Simulation summary

1. orthorhombic H4 Mg2 Ni1 in Cmmm, no. 65: DFT-PBEsol a-axis length 6.126 Å, b-axis lattice constant 6.361 Å, c-axis lattice parameter 6.484 Å, calculated density 2.927 g/cm³, mean NN distance 1.727 Å; vs expt.: H4 Mg2 Ni1 (C2/c): density 2.72 g/cm³
2. KLaRu2O6 in P4/mmm, -2.4% uniaxial strain along [001]: DFT-PBE a-axis length 4.043 Å, c-axis lattice parameter 7.547 Å, calculated density 6.410 g/cm³, mean NN distance 2.110 Å, shortest O nearest-neighbour distance 1.848 Å, longest O–X distance (X = first-shell neighbor) 2.039 Å
3. MoSTe in R3m: PBE+D3(BJ) a-axis length 3.326 Å, c-axis lattice parameter 19.12 Å, calculated density 6.950 g/cm³, mean NN distance 2.516 Å
4. Si2N2O in Cmc21, +1% biaxial strain in the (001) plane: DFT-PBEsol a-axis length 9.020 Å, b-axis lattice constant 5.576 Å, c-axis lattice parameter 4.853 Å, calculated density 2.726 g/cm³, mean NN distance 1.675 Å, shortest O nearest-neighbour distance 1.639 Å; vs expt.: Si2N2O (Cmc21): a = 8.872, b = 5.492, c = 4.849 Å (diffraction, on the paper's own axes); unstrained Si2N2O (orthorhombic, Cmc21): density 2.81 g/cm³ (theoretical density)
5. cubic Cl6 K2 W1 in Fm-3m, no. 225, P = 1 GPa: DFT-PBEsol a-axis length 9.525 Å, calculated density 3.650 g/cm³, mean NN distance 2.576 Å, average distance from the W site to its 6 nearest neighbors 2.350 Å; vs expt.: Cl6 K2 W1 (K2PtCl6 type, Fm-3m) at ambient pressure: a = 9.88 Å
6. rhombohedral Lu2 Zn17 in R-3m, no. 166, under biaxial strain of +0.8% in the (0001) plane: DFT-PBEsol a-axis length 8.820 Å, c-axis lattice parameter 12.77 Å, calculated density 8.461 g/cm³, mean NN distance 2.570 Å, shortest Zn nearest-neighbour distance 2.502 Å, longest Zn–X distance (X = first-shell neighbor) 3.105 Å; vs expt.: unstrained Lu2 Zn17 (R-3m): a = 8.922, c = 13.102 Å (diffraction structure determination)
7. β-Si<sub>3</sub>N<sub>4</sub>, initial structure: P63/m: DFT-PBEsol a-axis length 7.625 Å, c-axis lattice parameter 2.910 Å, calculated density 3.179 g/cm³, mean NN distance 1.736 Å, shortest interatomic distance involving Si 1.733 Å; vs expt.: a = 7.608, c = 2.911 Å (β), density 3.1 g/cm³ (β, ceramic, hot-pressed)
8. Sm2NiPtO6 in P21/c: PBE+U a-axis length 5.410 Å, b-axis lattice constant 5.794 Å, c-axis lattice parameter 9.460 Å, β angle of the conventional unit cell 124.8 degrees
9. LiFe6Si4 in R-3m: DFT-PBE a-axis length 4.875 Å, c-axis lattice parameter 19.07 Å
10. YbH2 in Pnma, -1% uniaxial strain along [100]: DFT-PBEsol (remark: doubtful) a-axis length 5.571 Å, b-axis lattice constant 3.487 Å; vs expt.: YbH2 (Pnma): a = 5.871, b = 3.561, c = 6.763 Å (diffraction, on the paper's own axes)
11. hexagonal MoP: DFT-PBE a-axis length 3.243 Å, c-axis lattice parameter 3.196 Å, calculated density 7.240 g/cm³, mean NN distance 2.462 Å, shortest P nearest-neighbour distance 2.462 Å, longest P–X distance (X = first-shell neighbor) 2.462 Å; vs expt.: a = 3.223, c = 3.191 Å (WC type), density 7.34 g/cm³
12. trigonal ordered MgS<sub>0.5</sub>Se<sub>0.5</sub> in P3m1, no. 156, P = 2 GPa: DFT-PBE a-axis length 4.102 Å, c-axis lattice parameter 6.587 Å, calculated density 2.762 g/cm³, mean NN distance 2.468 Å, shortest Se nearest-neighbour distance 2.530 Å, longest Se–X distance (X = first-shell neighbor) 2.570 Å
13. Sb4Se3S3 in Pmn21, -0.8% biaxial strain in the (010) plane: PBE+D3(BJ) a-axis length 3.885 Å, b-axis lattice constant 11.57 Å, c-axis lattice parameter 11.05 Å, calculated density 5.484 g/cm³, mean NN distance 2.603 Å, shortest Se nearest-neighbour distance 2.642 Å
14. orthorhombic Al1 O4 Ta1 in Cmmm, no. 65, P = 3 GPa: DFT-PBEsol a-axis length 6.363 Å, b-axis lattice constant 6.475 Å, c-axis lattice parameter 2.976 Å, calculated density 7.365 g/cm³, mean NN distance 1.932 Å, shortest O nearest-neighbour distance 1.924 Å; vs expt.: Al1 O4 Ta1 (alumotantite, Pbcn) at ambient pressure: density 7.47 g/cm³
15. orthorhombic Nb1 O8 Ru1 W2 in Cmmm, no. 65, under uniaxial strain of +3% in the [001] direction: DFT-PBEsol a-axis length 6.793 Å, b-axis lattice constant 6.847 Å, c-axis lattice parameter 5.748 Å, calculated density 8.567 g/cm³, mean NN distance 1.974 Å, shortest O nearest-neighbour distance 1.939 Å
16. trigonal S5 Se1 Sn3 in P3m1, no. 156: PBE+D3(BJ) a-axis length 3.696 Å, c-axis lattice parameter 17.50 Å, calculated density 4.775 g/cm³, mean NN distance 2.602 Å